Calculated properties

TaSbO$_5$ (P1), P1 site ordering, fraction of unlike pairs = 33%
functional: PBE0
calculated band gap: 4.5 eV

ScGa$_3$N$_4$ (P$\bar{6}$m2)
functional: GW (G0W0 from PBE)
calculated band gap: 1.6 eV

PtPd$_2$Cd (C2/m), (100) plane strained biaxially by +2.25%
functional: DFT-PBE
calculated band gap: 0.0 eV

Al$_3$NPAs (P3m1), (0001) plane strained biaxially by -1.6%
functional: DFT-PBEsol
calculated band gap: 0.0 eV

HfTlAlBi$_2$ (P$\bar{4}$m2)
functional: r2SCAN+rVV10
calculated band gap: 0.0 eV

ZrSi$_2$O$_6$ (C222), pressure: 3 GPa
functional: DFT-HSE06
calculated band gap: 6.8 eV

CuTe, nanosheet
functional: DFT-HSE06
calculated band gap: 0.0 eV

Sn2GeMgO4, sheet, +0.8% uniaxial strain along a shortest lattice vector
functional: HSE06@PBE
calculated band gap: 3.3 eV

Sc4Al3N7 (R-3m), -3% biaxial strain in the (0001) plane
functional: DFT-r2SCAN
calculated band gap: 0.8 eV

rock salt ZnO
functional: DFT (LDA)
calculated band gap: 1.1 eV
measured: ZnO (phase not stated): band gap 3.37 eV (bulk literature value)

ZrTiI$_8$ (C2)
functional: DFT-PBE
calculated band gap: 1.0 eV

InGa$_4$Sb$_5$ (R3m), in the unit cell of InAl$_4$Sb$_5$
functional: DFT (LDA)
calculated band gap: 0.0 eV

HfSi3C4 (P3m1)
functional: DFT (LDA)
calculated band gap: 0.9 eV

SiGe (P3m1)
functional: PW91
calculated band gap: 0.5 eV
measured: Si0.5Ge0.5 (alloy, amorphous): optical gap 1.45 eV (film, hydrogenated a-Si,Ge:H, about 50 at.% Ge, glow discharge, Tauc plot)

MoSeTe (P6$_3$mc), under biaxial strain of +1.6% in the (0001) plane, other dimensions fixed
functional: DFT (LDA)
calculated band gap: 0.5 eV

BaCoAgIn$_2$ (I4mm)
functional: DFT-PBEsol
calculated band gap: 0.0 eV

WSSe (R3m)
functional: GW (G0W0 from PBE)
calculated band gap: 1.2 eV
measured: WSSe (R3m): optical gap 1.77 eV (film, 1 layer, 295 K, micro-photoluminescence peak)

cubic LaAlO3 (Pm-3m)
functional: GW (G0W0 from PBE)
calculated band gap: 4.6 eV
measured: LaAlO3 (R-3c): band gap 5.6 eV (single crystal, optical measurement)

Pb2HfTiO6 (P4/mmm)
functional: PBE0
calculated band gap: 3.5 eV

GaSc4InN6 (C2/m)
functional: DFT-PBE
calculated band gap: 1.0 eV

Ga$_2$Al$_3$As$_4$Sb (R3m)
functional: PBE0
calculated band gap: 1.8 eV

Ge$_8$SSe$_7$ (Pm)
functional: HSE06@PBE
calculated band gap: 1.2 eV

MgCdZn$_2$O$_4$ (R3m), under biaxial strain of +1.5% in the (0001) plane, other dimensions fixed
functional: DFT-PBE
calculated band gap: 0.5 eV

Mg2Cd3S4Se (Imm2)
functional: DFT-PBEsol
calculated band gap: 0.3 eV